Simulation summary

With HSE, we obtain for tetragonal BiTaO₄ [I4₁/amd, #141] a cell length a of 7.450 Å, a unit cell dimension c of 6.795 Å, a mass density of 7.993 g cm⁻³ and a mean nearest-neighbour distance of 1.934 Å. Measurements on BiTaO4 (phase not stated) find a density of 9.149 g/cm³ (from XRD lattice parameters).
Calculations on hexagonal Ca₃Ag₃AsP₂ [P6̄, #174] with r²SCAN yield an atomic volume of 20.4 Å³ per atom.
With r²SCAN, we obtain for orthorhombic ordered Ta₀.₅Nb₀.₅O₂ [Pmn2₁, #31] (under an applied pressure of 5 GPa) a first-shell Ta bond distance (max.) of 2.046 Å and a (V − V0)/V0 of -1.929 %.
With PET-MAD-S 1.6 (machine-learned potential), we obtain for Zr2NbB4 [Immm] a G_Hill of 157.4 GPa, an E_Hill of 366.8 GPa, a νH of 0.165, a polycrystalline longitudinal sound velocity of 7.731 km/s, a speed of sound (shear waves, polycrystal) of 4.896 km/s and a Debye characteristic temperature from elastic data of 710.1 K.
With GGA-PBEsol, we obtain for monoclinic Co₃AgCu₄ [Cm, #8] an enthalpy of formation of 0.23 eV atom⁻¹.
With MACE-MPA-0+D3(BJ) (machine-learned potential), we obtain for hcp Kr [P6₃/mmc, #194] an atomic volume of 50.4 Å³ per atom.
With HSE, we obtain for Pt2SiSn [Fdd2] an enthalpy of formation of -0.68 eV atom⁻¹.
With GGA-PBEsol, we obtain for Cd4GeSiO8 [P2/m] (on the lattice of Cd4SnSiO8) (remark: doubtful) a hole effective mass (harmonic mean over directions) of 4.581 m_0.
With LAK, we obtain for Rb2SnBr2I2 [I4/mmm] an enthalpy of formation of -1.49 eV atom⁻¹.
With LC-ωPBE, we obtain for stannite-type CuMn2InSe4 [I-42m] (+1% uniaxial strain along [110], other dimensions held) a theoretical band gap of 6.41 eV.
Calculations on monoclinic H₄ZnO₂F₂ [C2/m, #12] with r2SCAN+rVV10 yield an atomic volume of 8.0 Å³ per atom.
With r²SCAN, we obtain for Ti4TaGe5 [P4/mmm] a R at 589 nm of 64.66 %, a n at 589 nm of 2.735, an imaginary refractive index (589 nm) of 4.123 and an imaginary refractive index (193 nm) of 2.773.
Calculations on trigonal CsZnCoH₆ [P312, #149] (under an applied pressure of 3 GPa) with DD-RSH-CAM yield a theoretical direct gap Eg,dir of 4.607 eV.
With TM, we obtain for rhombohedral MgGeN₂ [R3̄m, #166] (uniaxial strain ∥ [11̄00]: +1%) a theoretical band gap of 2.53 eV. As measured, MgGeN2 (Pna21) has a band gap of 4.28 eV (film, optical transmittance).
With rVV10, we obtain for rhombohedral In₃Te₄ [R3̄m, #166] (uniaxial strain ∥ [0001]: +3%) an electronic density of states near the Fermi level (within about 0.2 eV) of 0.244 states/eV per atom, a strain-induced change in total energy of 2.676 meV per atom and a uniaxial normal stress (compression negative) of 0.856 GPa.
Calculations on trigonal HfPt₂S₂Se₄ [P3m1, #156] (-1.6% biaxial strain parallel to (0001)) with sX-LDA yield a theoretical direct gap Eg,dir of 1.293 eV.
With GGA-PBEsol, we obtain for a 2D sheet of CrOCl (uniaxial strain εyy = +1%, y in-plane and ⊥ shortest lattice vector) an electron affinity of 4.96 eV.
Calculations on triclinic Pb₂Te₃ [P1, #1] with r²SCAN yield a mass density of 7.562 g cm⁻³, a mean nearest-neighbour distance of 2.973 Å, a cell length a of 6.474 Å, a b of 6.530 Å, a unit cell dimension c of 9.736 Å and an average distance from the Pb site to its first coordination shell of 3.374 Å.
Calculations on hexagonal CsEuTe₂ [P6₃/mmc, #194] (uniaxial strain ∥ [0001]: -1.2%) with PBEsol+SOC yield a total magnetic moment per atom of 1.54 μB per atom.
With rev-vdW-DF2, we obtain for monoclinic GaBiS [C2/m, #12] (-0.5% biaxial strain parallel to (100)) an atomic volume of 26.8 Å³ per atom.
Calculations on orthorhombic AlBiS [Cmc2₁, #36] (-1% biaxial strain parallel to (001)) with HSE yield a theoretical band gap of 0.00 eV.
With r²SCAN, we obtain for monoclinic ZnSiPAs [Cc, #9] an enthalpy of formation of -0.34 eV atom⁻¹.
Calculations on BaYFe2O5 [P4/mmm] with HLE17 yield an electronic density of states near the Fermi level (within about 0.2 eV) of 0.183 states/eV per atom, a spin polarisation near the Fermi level of -52.06 % and a maximum site-projected spin moment of 3.762 Bohr magnetons.
With PET-OMat-S (machine-learned potential), we obtain for rhombohedral In₂AlB₂N₅ [R3m, #160] a single-crystal elastic constant C11 of -1752 GPa, a single-crystal elastic constant C12 of 2108 GPa, a single-crystal elastic constant C13 of 100.9 GPa, a single-crystal elastic constant C33 of 492.4 GPa and a single-crystal elastic constant C44 of -30.42 GPa.